Computed values

PET-OMAD-S (machine-learned potential) predicts that wurtzite MgSe in P6<sub>3</sub>mc has an elastic constant C44 of 10.35 GPa, a Poisson's ratio (Hill average) of 0.393, a longitudinal speed of sound in a polycrystal of 4.409 km/s, a transverse speed of sound in a polycrystal of 1.852 km/s and an elastic Debye temperature of 210.1 K. PBEsol gives delafossite CuAlO<sub>2</sub> in R-3m a bulk modulus of 182 GPa. Measurements on it find a bulk modulus of 200 GPa (high-pressure X-ray diffraction). MACE-MPA-0 (machine-learned potential) gives wurtzite SiGe in P63mc a volume of 21.9 Å³ per atom. LDA gives ordered Cs<sub>0.25</sub>K<sub>0.75</sub>H in Pm-3m a longitudinal speed of sound in a polycrystal of 3.599 km/s, a transverse speed of sound in a polycrystal of 2.136 km/s and an elastic Debye temperature of 248.0 K. LDA predicts that ScAlP<sub>2</sub> in P3m1 has a formation energy of -0.73 eV per atom. PBE gives akimotoite (MgSiO<sub>3</sub>) a volume of 9.1 Å³ per atom. Experimentally, it has a volume of 8.75 Å³/atom (diffraction). PBEsol gives HfWN<sub>2</sub> in P-6m2 a lattice constant a of 2.918 Å, a lattice constant c of 5.847 Å, a density of 15.03 g/cm³ and a mean distance to the nearest neighbour of 2.189 Å. LDA gives c-BAs a Poisson's ratio (Hill average) of 0.154, a longitudinal speed of sound in a polycrystal of 7.795 km/s, a transverse speed of sound in a polycrystal of 4.984 km/s and an elastic Debye temperature of 686.7 K. Experimentally, it has a Poisson's ratio of 0.22 (cubic) and a Debye temperature of 800 K (zincblende).